Calculated properties

We ran DFT-HSE06 on chalcopyrite BeSiN₂ (I-42d, no. 122) ((100)-plane biaxial strain: +1.5%) and found that its calculated band gap is 4.78 eV.
When rhombohedral V₂Ta₃ (R-3m, no. 166) is calculated with DFT-HSE06, the calculated band gap is 0.00 eV.
When M'-YTaO4 (P2/c) (-1.5% biaxial strain in the (010) plane, other dimensions held) is calculated with rev-vdW-DF2, the calculated band gap is 4.12 eV. When unstrained YTaO4 (P2/c) is measured, the band gap is 5.1 eV (powder, absorption edge and luminescence excitation).
We ran HISS on orthorhombic Ta₃Nb₅Pt₂ (Amm2, no. 38) (sheared by +2.4% between the [010] and [100] axes) and found that its calculated band gap is 0.00 eV.
When cubic BaLu₂S₄ (Fd-3m, no. 227) is calculated with RS-DDH, the calculated band gap is 3.90 eV.
We ran DFT-HSE06 on tetragonal BaSiN₂ (I-42d, no. 122) ((110)-plane biaxial strain: +2.4%) and found that its calculated band gap is 3.28 eV. When unstrained BaSiN2 (Cmce) is measured, the optical gap is 4.1 eV (roughly, at an unstated temperature).
We ran DFT-HSE06 on trigonal Pd₉Mg₂Zn (P-3m1, no. 164) and found that its calculated band gap is 0.00 eV.
When rutile MgF₂ (P4₂/mnm, no. 136) (Pnnm starting model) is calculated with DFT-HSE06, the calculated band gap is 9.52 eV. Experiment gives MgF2 (P42/mnm) a band gap of 12.4 eV (reflectance).
We ran DFT-HSE06 on tetragonal PtAu (P4/mmm, no. 123) (superlattice with 3/3 periodicity) and found that its calculated band gap is 0.00 eV. In the lab, Au0.5Pt0.5 (alloy) shows a band gap of 0 eV (metallic, no gap).
We ran DFT-HSE06 on cubic TiPdCuIn (F-43m, no. 216) and found that its calculated band gap is 0.00 eV.
When Mg4ZnS5 (I-4m2) is calculated with mBJ, the calculated band gap is 4.57 eV.
We ran DFT (LDA) on rhombohedral Ba₂PdSe (R-3m, no. 166) and found that its calculated band gap is 0.79 eV.
We ran DFT-r2SCAN on tetragonal KSr₂AsO (P4/mmm, no. 123) and found that its calculated band gap is 1.05 eV.
When orthorhombic BaSrCdSb₂ (Cmc2₁, no. 36) is calculated with HISS, the calculated band gap is 1.20 eV.
We ran PBEsol+DMFT on tetragonal PdZr₂ (I4/mcm, no. 140) and found that its calculated band gap is 0.00 eV.
When monoclinic Zr₃TiP₂Te₄ (Pm, no. 6) (constrained to the Zr₃TiP₂Se₄ lattice) is calculated with sX-LDA, the calculated band gap is 0.00 eV.
When Al2Se5 (I4/m) (+1% biaxial strain in the (001) plane) is calculated with DFT-HSE06, the calculated band gap is 2.37 eV.
We ran HSE06+D3(BJ) on monoclinic HfTa₂Pt₂S₁₀ (C2/m, no. 12) ((100) plane strained biaxially by +1.5%, remaining dimensions unchanged) and found that its calculated band gap is 0.00 eV.
We ran DFT (LDA) on PdTl2F6 (Fm-3m) and found that its calculated band gap is 1.25 eV.
We ran DFT-HSE06 on orthorhombic ScTa₅ (Cmmm, no. 65) (constrained to the ScMo₅ lattice) and found that its calculated band gap is 0.00 eV.
When monoclinic InGaSSe (C2/m, no. 12) is calculated with DD-r2SCANH, the calculated band gap is 2.03 eV.
When ZnSe (uniaxial strain ε = +0.5% along [110]) is calculated with WC+SOC, the calculated band gap is 0.99 eV. Experiment gives unstrained ZnSe (F-43m) a band gap of 2.7 eV (bulk).
When wolframite InTaO4 (P2/c) (+1% uniaxial strain along [010]) is calculated with HISS, the calculated band gap is 6.20 eV.
When monoclinic Ga₄AlAs₃N₂ (C2, no. 5) (at p = 12 GPa) is calculated with HISS, the calculated band gap is 1.89 eV.